DFT results

Hf2RuN3 (space group P-3m1) by SevenNet-l3i5 (machine-learned potential) → ΔEf -0.96 eV atom⁻¹
ordered Ta0.5Nb0.5Mo (space group P2/m) by rSCAN → mean density of states in a window of roughly ±0.2 eV centred on EF 0.623 states/eV per atom, average Fermi velocity 6.373 10⁵ m/s
MgSc2C2 (space group P-6m2), +0.5% biaxial strain in the (0001) plane by AM05 (remark: doubtful: the gap is so narrow that the bands may be crossed or inverted) → calculated direct gap Eg,dir 0.205 eV
ordered Ga0.25Al0.75As0.75Sb0.25 (space group Pmm2) by DFT-PBEsol → longitudinal sound speed in the polycrystalline material 5.204 km/s, polycrystalline shear wave velocity 2.938 km/s, Debye characteristic temperature from elastic data 335.5 K
Ga2B3N4Sb (space group R3m) by PET-MAD-S 1.6 (machine-learned potential) (remark: doubtful: it includes the strain energy of another functional's geometry) → ΔEf -0.47 eV atom⁻¹
ordered PbHf0.5Ti0.5O3 (space group P4mm), (001) biaxial strain, ε = +2% by DFT-PBEsol → average volume per atom 13.5 A^3/atom
Zn2PI (space group P3m1) by TASK → calculated direct gap Eg,dir 2.073 eV
BaCdPF (space group P4/nmm), (001) in-plane biaxial strain of +4.5%, no out-of-plane cell relaxation by DFT (LDA) → energy relative to the unstrained structure 34.94 meV per atom, average in-plane stress (σxx + σyy)/2 (tensile > 0) 5.570 GPa
CoPdBr4, sheet by optB86b-vdW → mean density of states in a window of roughly ±0.2 eV centred on EF 1.378 states/eV per atom, spin polarization ratio near the Fermi energy -32.66 %, highest spin magnetic moment among all atomic sites 2.275 μ_B
NbSiC2 (space group P63mc) by PET-OMAD-S (machine-learned potential) → ΔEf 0.12 eV atom⁻¹
Nb3WPt4Si4 (space group Pm) by DFT-PBE (remark: doubtful: it includes the strain energy of another functional's geometry) → ΔEf -0.65 eV atom⁻¹
rock-salt ZnS (space group Fm-3m) by CHGNet 0.3.0 (machine-learned potential) → average volume per atom 16.7 A^3/atom; vs experiment: ZnS (10-layer polytype, P63mc): volume = 19.76 Å³/atom (diffraction)